DFT results

With HSE06@PBE, we obtain for Cd2SeSO8 (#38) (under biaxial strain of +1.6% in the (001) plane, other dimensions fixed) a calculated Eg (direct) of 3.943 eV.
Calculations on TiZrSr2O6 (#87) with GW (G₀W₀@PBE) yield a calculated Eg (direct) of 4.240 eV.
With PBE0@PBE, we obtain for LaKTe2 (#166) (-2% axial strain in the [1-100] direction) a calculated Eg (direct) of 3.400 eV.
With PBE, we obtain for 3R-copper aluminum dioxide a calculated Eg (direct) of 2.696 eV.
Calculations on Ge2TeSe (#26) (under biaxial strain of +2.4% in the (001) plane, other dimensions fixed) with HSE06 yield a calculated Eg (direct) of 1.134 eV.
With PBE, we obtain for AlIn4P5 (#160) (+2.4% equibiaxial strain in (10-10)) a calculated Eg (direct) of 0.434 eV. Measurements on Al0.2In0.8P (P63mc) find a band gap of 1.8 eV (nanostructure, 300 K, broad cathodoluminescence peak assigned to the shell).
Calculations on Sn3GeO8 (C2/m) (+3% biaxial strain in the (001) plane) with r2SCAN yield a calculated Eg (direct) of 1.204 eV.
With HSE06, we obtain for wolframite-type ScTaO4 (P2/c) (-1.5% biaxial strain in the (001) plane) a calculated Eg (direct) of 5.850 eV.